DFT results

HSE06@PBE predicts that HfSn₃O₈ [I4̄2m, tetragonal] (under 10 GPa pressure) has a theoretical Eg^dir of 4.031 eV.
rSCAN predicts that Ti2NF2Cl [Pmmm] has a N(E) within ~0.2 eV of EF of 0.408 states/eV per atom.
HSE06@PBE predicts that GaB₅N₃P₃ [P6̄m2, hexagonal] (under 1.5 GPa pressure) has a theoretical Eg^dir of 0.929 eV.
AM05 predicts that MnP-type FeAs [Pnma] (remark: not the ground state) has a net magnetic moment μ of 0.24 μB per atom.
r2SCAN predicts that YSc₅N₆ [Pmmm, orthorhombic] ((001) plane strained biaxially by -1%) has an E_strained − E_unstrained of 3.807 meV/atom and an average in-plane stress (σxx + σyy)/2 (tensile > 0) of -4.801 GPa.
r2SCAN predicts that rock-salt LaS [Fm-3m] has a V/N of 25.5 A^3/atom. Experimentally, it has a volume of 25.08 Å³/atom (diffraction).
GLLB-SC gives Ga₂AlP₃ [P3m1, trigonal] an electron effective mass m* of 0.39 mₑ.
PBEsol predicts that a sheet of In3GaSe4 (+1% biaxial strain in its plane) has an ionization energy of 5.91 eV.
PBE0@PBE gives LiNbO₃ (lithium niobate) [P4/mbm, tetragonal] a theoretical band-gap energy of 4.29 eV. When LiNbO3 (R3c) is measured, the optical gap is 3.72 eV (single crystal, nominally pure, congruent composition (Li-deficient), optical transmission edge).
PBE gives NbZrO4 [P-4m2] (+2.4% biaxial strain in the (001) plane, other dimensions held) an E_strained − E_unstrained of 22.50 meV/atom and an average in-plane stress (σxx + σyy)/2 (tensile > 0) of 12.48 GPa.
PBE gives HfTiO4 [P4/nbm] (started as Pban) a V/N of 10.5 A^3/atom.
PET-OMat-S (machine-learned potential) gives HfMoCN [P3m1] a ΔEf of -0.69 eV/atom.
PBEsol gives MoCoSi [F4̄3m, cubic] a frequency of the lowest Γ-point optical mode (negative values denote imaginary frequencies) of 274.2 cm^-1.
MS2 predicts that SnSi₇ [P4̄3m, cubic] ((001) plane strained biaxially by -1%) has a V/N of 21.3 A^3/atom.
rVV10 predicts that alpha-quartz silica [P3₂21, trigonal] has a ΔE relative to P63/mmc of -49.22 meV/atom.
PET-OMat-S (machine-learned potential) gives CdHgSe₂ [P4̄m2, tetragonal] a GH of 14.09 GPa, a modulus of elasticity (Hill average) of 38.05 GPa, a second-order elastic constant C11 of 66.13 GPa, a second-order elastic constant C12 of 23.82 GPa, a second-order elastic constant C13 of 37.12 GPa and a second-order elastic constant C33 of 52.51 GPa.